First-principles data

When BiSAt [P21/m] is calculated with PBE0, the calculated minimum vertical band gap is 2.688 eV.

We ran HISS on GaSb (gallium(III) antimonide) [Fm-3m, No. 225] and found that its calculated bandgap is 0.00 eV. Measurements on GaSb (zinc blende, F-43m) find a band gap of 0.81 eV (0 K, low-temperature photoluminescence).

We ran PBE0 on In2O3 (diindium trioxide) [C2/m, No. 12] and found that its calculated bandgap is 2.74 eV. Experiment gives In2O3 (cubic, Ia-3) a band gap of 2.8 eV (direct).

We ran r²SCAN on Mo3In [Pm-3n] and found that its crystallographic density Dx is 10.14 g cm⁻³, its average distance from each atom to its closest neighbor is 2.620 angstrom, its lattice parameter along the a axis is 5.091 angstrom and its avg. NN distance at the In site (12 neighbors) is 2.846 angstrom.

When ordered In0.5Ga0.5VO4 [C2/m, No. 12] is calculated with r²SCAN, the isotropic shear modulus μ (Hill approximation) is 54.69 GPa, the polycrystalline Young's modulus (Hill) is 138.7 GPa, the maximum zone-centre vibrational frequency of the computational cell is 961.5 1/cm, the mixing enthalpy with respect to Cmcm InVO4 and Cmcm GaVO4 is -1.058 meV/atom, the isotropic Poisson ratio (VRH) is 0.268 and the polycrystalline longitudinal elastic wave velocity vl is 6.143 km/s.

When SiGe4C [P3m1] is calculated with LDA (remark: without LO-TO splitting), the highest optical phonon frequency at Γ is 653 1/cm.

We ran MACE-MPA-0 (machine-learned potential) on Ag2TlBSe4 [I-4] and found that its lowest ω_opt(Γ) (< 0 if imaginary) is 31.62 1/cm.

We ran PBEsol on InAl2PAs2 [P3m1, No. 156] (under uniaxial strain of -1% in the [0001] direction) and found that its atomic volume is 23.6 Å³/atom.

When Ir6PbGe5 [R32, No. 155] is calculated with r²SCAN, the crystallographic density Dx is 14.54 g cm⁻³, the average distance from each atom to its closest neighbor is 2.518 angstrom, the lattice parameter along the a axis is 6.370 angstrom, the unit-cell parameter c is 16.81 angstrom, the mean nearest-neighbour (NN) distance of lead for a coordination number of 6 is 2.777 angstrom and the mean nearest-neighbour (NN) distance of germanium for a coordination number of 6 is 2.544 angstrom.

When Co4CuAgAl4 [Pm, No. 6] is calculated with PBEsol, the net magnetic moment μ is 0.31 μB per atom.

We ran BEEF-vdW on PbGe8Si3 [P3m1] and found that its ΔEf is 0.14 eV atom⁻¹.

We ran PBEsol on Cs2As2TeSSe4 [P1] and found that its ΔEf is -0.43 eV atom⁻¹.

When Ag5Pd [R32, No. 155] is calculated with r²SCAN, the atomic volume is 16.8 Å³/atom.

We ran TM on AcAgOSe [P4/nmm, No. 129] and found that its calculated minimum vertical band gap is 1.192 eV.

When CoSn2 (cobalt distannide) [I4/mcm, No. 140] (under uniaxial strain of -1.5% in the [110] direction) is calculated with HSE06, the atomic volume is 17.6 Å³/atom. In experiments on unstrained CoSn2 (I4/mcm), the volume is 18.42 Å³/atom (diffraction).

We ran r2SCAN-L on MgHgTe2 [I-42d] and found that its atomic volume is 34.7 Å³/atom.

We ran PET-OMat-S (machine-learned potential) on ZrPtCoZn [I-4m2, No. 119] and found that its incompressibility is 156 GPa.

When Ni4Cu3 [R3, No. 146] is calculated with r²SCAN, the ΔEf is 0.05 eV atom⁻¹.

We ran PBEsol on CrSn2 [I4/mmm, No. 139] and found that its atomic volume is 18.2 Å³/atom. When CrSn2 (Fddd) is measured, the volume is 19.60 Å³/atom (diffraction).

We ran MN15-L on VO3 [P6_322, No. 182] and found that its density of states N(E) averaged over approximately EF ± 0.2 eV is 0.304 states/eV per atom, its spin polarisation in the vicinity of the Fermi level is -100 % and its maximum spin magnetic moment on a single atom is 0.542 μ_B.

When NaCu2 [Fd-3m] is calculated with PBEsol, the electrical resistivity at 300 K is 5.0 μΩ cm.

We ran WC on B2 TiRu and found that its density of states N(E) averaged over approximately EF ± 0.2 eV is 0.255 states/eV per atom and its mean magnitude of the group velocity on the Fermi surface is 7.182 10⁵ m/s.

We ran PBEsol+D3(BJ) on LiSnAs [P6_3mc, No. 186] and found that its density of states N(E) averaged over approximately EF ± 0.2 eV is 0.292 states/eV per atom.

When NaSbSe2 [R-3m] (+1.5% biaxial strain in the (11-20) plane) is calculated with r²SCAN, the ΔE vs. the undeformed cell is 2.845 meV/atom and the mean in-plane stress σ∥ (positive = tensile) is 1.147 GPa.

We ran SCAN+rVV10 on Pb2TiNbO6 [P4/mmm] (+2% biaxial strain in the (001) plane) and found that its atomic volume is 13.0 Å³/atom.

When CoNiAl2 [P4/mmm, No. 123] is calculated with r²SCAN, the ΔEf is -0.60 eV atom⁻¹.

When AlB2N3 [Imm2, No. 44] ((010) in-plane biaxial strain of +1%) is calculated with r²SCAN, the largest N–ligand distance in the first coordination shell is 1.656 angstrom and the strain along the (010) plane normal is -0.392 %.

When ordered Hf0.25Zr0.75S0.25Se1.75 [P3m1, No. 156] is calculated with r2SCAN+D3(BJ), the ΔEf is -1.61 eV atom⁻¹.

When Ti3VC2Ge2 [P3m1, No. 156] is calculated with MS1, the ΔEf is -0.76 eV atom⁻¹.

We ran PBEsol on Y3In [P4/mmm, No. 123] and found that its directionally averaged resistivity–mean free path product is 15.82 10⁻¹⁶ Ω m², its (ρλ)_ab is 16.95 10⁻¹⁶ Ω m², its isotropic Poisson ratio (VRH) is 0.274, its polycrystalline longitudinal elastic wave velocity vl is 3.871 km/s, its polycrystalline transverse sound velocity is 2.160 km/s and its θD from elastic constants is 234.1 K.

When V2CN [P-6m2] is calculated with HSE06, the incompressibility is 290 GPa.

When ZrNb2Mn [Immm, No. 71] is calculated with HSE06, the calculated bandgap is 0.00 eV.